Simulation summary

Q: What does r²SCANh give for KLa2NbO6 (P21/c, no. 14)?
A: The theoretical bandgap is 5.03 eV.

Q: What does GGA-PBE give for Ir2Lu (R-3m, no. 166)?
A: The theoretical bandgap is 0.00 eV.
Experiment gives Ir2Lu (Fd-3m) a band gap of 0 eV (a metal, no gap).

Q: What does DD-r²SCANH give for Cl6K2Ni (Fm-3m, no. 225)?
A: The theoretical bandgap is 2.14 eV.

Task: estimate the HSE result for Hg3O5Te (P3m1, no. 156).
Answer: theoretical bandgap 1.47 eV

Q: What does DD-r²SCANH with spin-orbit coupling give for RbTl3InF7 (P1)?
A: The theoretical bandgap is 6.46 eV.

Task: estimate the r²SCAN+rVV10 result for Cl2IO3Y3 (C2/m, no. 12).
Answer: theoretical bandgap 3.79 eV

Q: What does r²SCAN+rVV10 give for InRe3Se4Br2 (C2/m)?
A: The theoretical bandgap is 1.56 eV.

Q: What does HSE give for CLi3N5 (Cm, no. 8)?
A: The theoretical bandgap is 4.89 eV.